PET-OMat-S (machine-learned potential) run on Bi1 Lu1 O6 Sr2 (C2/m), +0.8% biaxial strain in the (010) plane finished: volume = 15.1 Å³ per atom
LDA run on C₁₈H₁₀Br₂N₂O₄ (P2₁/c), at 0.5 GPa finished: volume = 10.1 Å³ per atom [measured: C18H10Br2N2O4 (P21/c) at ambient pressure: volume = 11.17 Å³/atom (298 K, diffraction)]
PBEsol run on Ag1 Sb1 Te2 (Amm2) finished: volume = 26.6 Å³ per atom [measured: Ag1 Sb1 Te2 (P4/mmm): volume = 27.91 Å³/atom (293 K, diffraction)]
PBEsol run on Mg1 Te1 (I4/m) finished: volume = 30.9 Å³ per atom [measured: Mg1 Te1 (P63mc): volume = 32.42 Å³/atom (diffraction)]
TM run on Lu1 Po1 (P6₃/mmc) finished: volume = 29.5 Å³ per atom [measured: Lu1 Po1 (Fm-3m): volume = 29.20 Å³/atom (diffraction)]
LDA run on C₉H₁₁NO₃ (P1) finished: volume = 8.2 Å³ per atom [measured: volume = 9.32 Å³/atom (173 K, diffraction)]
r2SCAN run on VTaS4 (P-1) finished: volume = 18.4 Å³ per atom
r2SCAN run on Al1 Fe1 Sn1 (I4mm) finished: volume = 15.5 Å³ per atom
PBEsol run on Fe7Al (Fm-3m) finished: volume = 11.3 Å³ per atom
r2SCAN run on Ag5 Sn1 (R32) finished: volume = 18.2 Å³ per atom
HSE06 run on wurtzite-derived Mg₂PN₃ finished: volume = 10.7 Å³ per atom [measured: volume = 10.87 Å³/atom (diffraction)]
MACE-MPA-0 (machine-learned potential) run on O1 Sc2 Y2 (P4/mmm), at 8 GPa finished: volume = 20.1 Å³ per atom
r2SCAN run on As4 Co4 Y3 (Immm) finished: volume = 16.7 Å³ per atom
optB88-vdW run on Mg1 Te4 Y2 (R3̄m) finished: volume = 32.4 Å³ per atom
rev-vdW-DF2 run on NiPS3 (C2/m) finished: volume = 18.1 Å³ per atom
r2SCAN run on RuBi2O6 (C2/m), -0.8% biaxial strain in the (100) plane finished: volume = 13.1 Å³ per atom
vdW-DF-C09 run on Au1 Sr4 Zn3 (Pmm2), -2% biaxial strain in the (001) plane finished: volume = 28.5 Å³ per atom
r2SCAN run on Ba2 Cd2 Cu2 Te5 (P1), at 1 GPa finished: volume = 31.0 Å³ per atom
PBEsol run on GeSiC2 (Pmm2) finished: volume = 11.6 Å³ per atom
PBEsol run on Cr1 Mn3 Ni2 (Amm2) finished: volume = 10.4 Å³ per atom
PET-MAD-S 1.6 (machine-learned potential) run on ordered Hg₀.₆Zn₀.₄Se (Cm), +1% uniaxial strain along [100] finished: volume = 26.8 Å³ per atom
SevenNet-l3i5 (machine-learned potential) run on LaPdInGa2 (Imm2) finished: volume = 22.0 Å³ per atom
MACE-MPA-0 (machine-learned potential) run on B6 Ca1 O12 Pb2 (R3̄) finished: volume = 12.5 Å³ per atom
OFR2 run on Ga1 Ni1 Zn2 (P6₃/mmc) finished: volume = 13.5 Å³ per atom